Simulation summary

Task: estimate the DFT (r2SCAN) result for Mg2Zn2SnSiO8 (space group C2/m).
Answer: volume per atom 10.8 A^3/atom

Task: estimate the SevenNet-0 (machine-learned potential) result for Au₃Ag₅ (space group I-4m2, No. 119).
Answer: volume per atom 18.1 A^3/atom

Task: estimate the MACE-MPA-0 (machine-learned potential) result for Ge₄Sn₂SeTe₅ (space group Cm, No. 8) (remark: doubtful).
Answer: volume per atom 29.3 A^3/atom

Task: estimate the PET-OMat-S (machine-learned potential) result for Mg₂RuIrZn₂ (space group Pm, No. 6).
Answer: volume per atom 15.1 A^3/atom

Q: What does DFT (PBEsol) give for ordered Sn₂.₅Si₀.₅C (space group Pm, No. 6)?
A: The volume per atom is 23.4 A^3/atom.

Q: What does DFT (r2SCAN) give for LaAg₃In₂ (space group P6₃/mmc, No. 194)?
A: The volume per atom is 22.7 A^3/atom.

Q: What does DFT (PBEsol) give for Rb2BaCd2Se4 (space group C2/m)?
A: The volume per atom is 32.7 A^3/atom.

Q: What does DFT (r2SCAN) give for AuAl (space group Pnma)?
A: The volume per atom is 17.2 A^3/atom.

Task: estimate the DFT (r2SCAN) result for Ti3VO8 (space group Immm).
Answer: volume per atom 10.3 A^3/atom

Task: estimate the hybrid DFT (HSE06) result for Rb₅CuBi₂ (space group R-3m, No. 166).
Answer: volume per atom 42.5 A^3/atom

Task: estimate the MACE-MPA-0 (machine-learned potential) result for TaTi₂SiC₄ (space group P3m1, No. 156).
Answer: volume per atom 12.7 A^3/atom

Task: estimate the DFT (r2SCAN) result for Ca₂CdCuO₄ (space group Cmmm, No. 65).
Answer: volume per atom 13.0 A^3/atom

Task: estimate the DFT (PBEsol) result for ZnAl₂SiAs₄ (space group I-42m, No. 121).
Answer: volume per atom 22.2 A^3/atom

Q: What does DFT (r2SCAN) give for Zr₂Pd₂InSb (space group I-42d, No. 122)?
A: The volume per atom is 21.5 A^3/atom.

Q: What does DFT (r2SCAN) give for NiRh₇Pd₂ (space group C2, No. 5)?
A: The volume per atom is 13.7 A^3/atom.

Task: estimate the SevenNet-0 (machine-learned potential) result for ScAsO3 (space group R3m).
Answer: volume per atom 14.9 A^3/atom

Q: What does DFT (PBEsol) give for Cs₂AgIrCl₆ (space group Fm-3m, No. 225)?
A: The volume per atom is 25.4 A^3/atom.

Task: estimate the DFT (PBEsol) result for Sc₂RhPd (space group P4/mmm, No. 123).
Answer: volume per atom 16.8 A^3/atom

Task: estimate the DFT (PBEsol) result for Ba4Zn2N2AsP (space group Pm).
Answer: volume per atom 24.7 A^3/atom

Task: estimate the SevenNet-0+D3(BJ) (machine-learned potential) result for Rb₂KNb₃O₉ (space group P3m1, No. 156).
Answer: volume per atom 13.7 A^3/atom

Q: What does DFT (PBEsol) give for Mn₂Co₃Si (space group Cmmm, No. 65)?
A: The volume per atom is 10.9 A^3/atom.

Task: estimate the DFT (PBEsol) result for Ta₂Co₆B (space group Fm-3m, No. 225).
Answer: volume per atom 10.9 A^3/atom

Task: estimate the PET-OMat-S (machine-learned potential) result for V₄CrMn (space group P4/mmm, No. 123).
Answer: volume per atom 12.5 A^3/atom

Task: estimate the DFT (PBEsol) result for Mo₃Ga₄ (space group Immm, No. 71).
Answer: volume per atom 14.8 A^3/atom

When Ag (P63/mmc) is measured, the volume is 17.81 Å³/atom (diffraction).
Q: What does EAM (force field) give for hcp Ag?
A: The volume per atom is 17.1 A^3/atom.

Q: What does DFT (PBEsol) give for InB₂NSb₂ (space group Cm, No. 8)?
A: The volume per atom is 17.4 A^3/atom.

Q: What does PET-OMAD-S (machine-learned potential) give for CdHg₃Se₃Te (space group R3m, No. 160)?
A: The volume per atom is 30.1 A^3/atom.

Task: estimate the DFT (PBEsol) result for Sc₂RuPd (space group P4/mmm, No. 123).
Answer: volume per atom 16.6 A^3/atom

Task: estimate the DFT (PBEsol) result for CaFeO₂Br (space group C2/m, No. 12).
Answer: volume per atom 16.6 A^3/atom

Q: What does PET-OMAD-S (machine-learned potential) give for Sc2Cu2In (space group P4/mbm)?
A: The volume per atom is 17.4 A^3/atom.

Q: What does MACE-MPA-0 (machine-learned potential) give for Zr8Cr3Pt (space group C222)?
A: The volume per atom is 20.0 A^3/atom.

Task: estimate the DFT (PBEsol) result for SrAs (space group Immm, No. 71).
Answer: volume per atom 31.7 A^3/atom